Calculated properties

[HSE06+D3(BJ)] C6H5FN2 (space group P-1): computed band gap = 4.6 eV
[PBEsol] RuSb (space group Pnma, No. 62), (010) biaxial strain, ε = +2.4%: volume = 18 Å³/atom; vs experiment: unstrained RuSb (Pnma): volume 18.15 Å³/atom (diffraction)
[r²SCANh] PdCo₂SiO₄ (space group Fmm2, No. 42): largest spin moment on one atom = 2.611 μB
[HSE06+D3] HgF (space group I4/mmm, No. 139), at 1 gigapascals: volume = 19 Å³/atom; vs experiment: HgF (I4/mmm) at ambient pressure: volume 18.25 Å³/atom (diffraction)
[r2SCAN] Zr₂TiNb₂N₅ (space group R3m, No. 160): volume = 11 Å³/atom
[PBEsol] Rb2Ag2ZrSe4 (space group C222), at 2 GPa: mean electron effective mass = 0.33 m_e
[HSE06+D3(BJ)] C₁₈H₁₈Br₂N₂O₂ (space group P-1, No. 2), at 1 gigapascals (remark: without LO-TO splitting): highest zone-center phonon frequency = 3458 cm-1
[HSE06] ordered FeCu₂Se₀.₅S₁.₅ (space group Cm, No. 8) (remark: doubtful: it includes the strain energy of another functional's geometry): formation energy = 0.0 eV/atom
[PET-MAD-S 1.6 (machine-learned potential)] ordered Ba₀.₅Sr₀.₅Al₂Se₂Te₂ (space group C222, No. 21): volume = 32 Å³/atom
[SevenNet-0 (machine-learned potential)] Pd2CuSn (space group Fm-3m), on the lattice of Ni2CuSn (remark: without LO-TO splitting): highest zone-center phonon frequency = 207 cm-1
[PBEsol] Mg₃SrGe₈O₂₀ (space group Pm, No. 6): median energy of the optical transitions = 9.875 eV
[TM] Sn₆Ru₅Co (space group C2/m, No. 12), (001) biaxial strain, ε = +2.4% (remark: doubtful): density of states within about 0.4 eV of the Fermi level = 0.973 states/eV per atom, spin polarisation near the Fermi level = -12.89 %, largest spin moment on one atom = 1.435 μB
[rVV10] IrCrTe (space group Cmcm, No. 63), at 6 gigapascals: reflectance at 589 nm = 59.49 %, refractive index at 589 nm = 4.931, extinction coefficient at 589 nm = 3.676, refractive index at 193 nm = 1.447, extinction coefficient at 193 nm = 2.023
[r2SCAN] Al₅Ti₄Ir (space group P4/mmm, No. 123): bulk modulus = 135 GPa
[MS2] Li2MnSiSe4 (space group I-42m), +1.5% biaxial strain in the (001) plane: largest spin moment on one atom = 4.310 μB
[r2SCAN] ordered In₀.₂₅Al₀.₇₅As₀.₅P₀.₅ (space group P3m1, No. 156), -1.5% [11-20] uniaxial strain, lateral dimensions fixed: computed smallest direct gap = 2.149 eV
[HSE06] Co₃Ru₇Mo₂ (space group Pm, No. 6), [100]–[010] shear strain: +2.25%: density of states within about 0.4 eV of the Fermi level = 0.556 states/eV per atom, spin polarisation near the Fermi level = -3.28 %, largest spin moment on one atom = 2.086 μB
[r²SCAN+rVV10] SnMo₄STe₉ (space group Cm, No. 8): volume = 27 Å³/atom
[r2SCAN] Ni₄Pd₄Fe (space group I4/mmm, No. 139), (110) biaxial strain, ε = +3%: density of states within about 0.2 eV of the Fermi level = 0.788 states/eV per atom, spin polarisation near the Fermi level = -66.82 %, largest spin moment on one atom = 3.406 μB, energy relative to the unstrained cell = 12.57 meV/atom, mean in-plane stress, positive in tension = 4.761 GPa
[MACE-MPA-0 (machine-learned potential)] Ti₂PbSnO₆ (space group Amm2, No. 38): formation energy = -2.4 eV/atom
[PET-OMAD-S (machine-learned potential)] ordered Cd₀.₇₅Zn₀.₂₅S₀.₂₅Te₀.₂₅Se₀.₅ (space group Amm2, No. 38): formation energy = -0.5 eV/atom
[HSE03] XeF₂ (space group I4/mmm, No. 139): computed smallest direct gap = 4.157 eV
[PET-MAD-S 1.6 (machine-learned potential)] ordered NaMg₀.₅Hg₀.₅F₃ (space group R3, No. 146), R3 ordering, 50% unlike pairs: energy relative to the R3 order with 100% unlike pairs = -8.440 meV/atom
[MACE-MPA-0 (machine-learned potential)] PtCoFe₉Mn (space group I4/mmm, No. 139), I4/mmm ordering, 0% unlike pairs: volume = 12 Å³/atom
[LDA] C4H4O2 (space group P-1), at 1 GPa (remark: doubtful): hole mass (harmonic mean over directions) = 2.832 m_e
[HSE06+D3] CS₁₄ (space group R-3m, No. 166), (0001) in-plane biaxial strain of +3%, no out-of-plane cell relaxation: computed smallest direct gap = 3.800 eV, hole mass (harmonic mean over directions) = 3.312 m_e, energy relative to the unstrained cell = 1.368 meV/atom, mean in-plane stress, positive in tension = 0.317 GPa
[BEEF-vdW] Al₅FeHf (space group P4/mmm, No. 123), at 10 gigapascals: volume = 15 Å³/atom
[optB88-vdW] PdLa₂As₂ (space group P6₃/mmc, No. 194) (remark: doubtful: it includes the strain energy of another functional's geometry): formation energy = -1.4 eV/atom
[PBEsol] Ta₂CaK₂O₇ (space group I4/mmm, No. 139): formation energy = -2.8 eV/atom
[r²SCAN+D3(BJ)] C₁₂H₁₁Cl₃CoN₆ (space group P-1, No. 2), at 0.5 gigapascals: largest spin moment on one atom = 2.466 μB
[SevenNet-0 (machine-learned potential)] ZrCuF₆ (space group R-3, No. 148) (remark: doubtful: it includes the strain energy of another functional's geometry): formation energy = -2.8 eV/atom
[r2SCAN] Ag₃CuLaSi₂ (space group Amm2, No. 38): volume = 18 Å³/atom